| Crystal | Space group | Method | E_f [eV per atom] | observed |
|---|---|---|---|---|
| ScZrTe4 | P2/m | r²SCAN+rVV10 | -1.1 | - |
| lanthanum rhodium oxide | R-3c | DFT (r2SCAN) | -2.4 | - |
| uranyl dibromide | R-3m | r²SCAN+rVV10 | -2.3 | UO2Br2 (phase not stated): formation enthalpy -1132.6 kJ/mol (298 K) |
| roquesite (copper indium disulfide) | - | hybrid DFT (HSE06) | -0.6 | formation enthalpy -222 kJ/mol (give or take 0.034, from 902 to 1,110 K, by Knudsen-cell mass spectrometry) |